Calculated properties

Crystal; Symmetry; Case; Theory; Remark; Result; lab value
Au₅Ta; P4/mmm; -; HSE06 hybrid DFT; -; "DOS near E_F (about ±0.2 eV) 0.357 states/eV per atom; G_Hill 43.22 GPa; Young's modulus (Voigt–Reuss–Hill average) 119.2 GPa; single-crystal elastic constant C11 225.2 GPa; single-crystal elastic constant C12 119.2 GPa; single-crystal elastic constant C13 146.8 GPa"; -
AlZr₂Sb₃; P-4m2; -; HSE06 hybrid DFT; -; DOS near E_F (about ±0.2 eV) 0.302 states/eV per atom; -
Sn₂PbZnP₃Sb; P1; +0.5% (100) biaxial strain; PET-OMAD-S (machine-learned potential); without LO-TO splitting; highest optical phonon frequency at Γ 323 cm⁻¹; -
Cs2AuAs; Cmcm; -; HSE06 hybrid DFT; -; computed E_g^dir 1.547 eV; -
CuAuCs₄As₂; C2/m; under 6 GPa; DFT (PBEsol); doubtful; low-frequency dielectric constant 13.6; -
InSbSe₃; Cmc2₁; uniaxial strain ε = +3% along [100]; r2SCAN+D3(BJ); without LO-TO splitting; highest optical phonon frequency at Γ 220 cm⁻¹; -
AlIrZr; P6₃/mmc; -; SCAN+rVV10; -; DOS near E_F (about ±0.2 eV) 0.429 states/eV per atom; -
Fe₅ZrO₃; P31m; -; DFT (PBEsol); -; magnetic moment 1.58 Bohr magnetons per atom; -
magnesium metasilicate; C2/m; -; PET-OMAD-S (machine-learned potential); -; "G_Hill 88.04 GPa; Young's modulus (Voigt–Reuss–Hill average) 216.1 GPa; Hill-averaged Poisson ratio 0.228; longitudinal sound velocity v_l (polycrystalline) 8.669 km/s; transverse wave speed c_T in a polycrystalline solid 5.149 km/s; Debye temperature Θ_D from the average sound velocity 786.9 K"; "MgSiO3 (Pbca): Debye temperature 732 K (single crystal, from elastic constants, mean sound speed from measured single-crystal elastic constants); MgSiO3 (bridgmanite, Pnma): transverse speed of sound 6.69 km/s; MgSiO3 (orthorhombic): Poisson's ratio 0.216 (single crystal, 298 K, Hill average from single-crystal elastic constants, Brillouin scattering), longitudinal speed of sound 8.078 km/s (single crystal, 298 K, Hill average from single-crystal elastic constants, Brillouin scattering); MgSiO3 (perovskite): shear modulus 177 GPa (single crystal, aggregate average, Brillouin spectroscopy); MgSiO3 (phase not stated): Young's modulus 90 GPa (ceramic)"
Ti3S3Se2Te; R3; +1.2% uniaxial strain along [0001]; r2SCAN+D3(BJ); -; atomic volume 21.7 Å³ per atom; -
dimagnesium silicate; Cmc2₁; under 5 GPa; r2SCAN meta-GGA; -; atomic volume 8.5 Å³ per atom; Mg2SiO4 (Pnma) at ambient pressure: volume 10.37 Å³/atom (diffraction)
ordered RhZn₀.₅Mg₀.₅; P4/mmm; -; HSE06 hybrid DFT; without LO-TO splitting; highest optical phonon frequency at Γ 312 cm⁻¹; -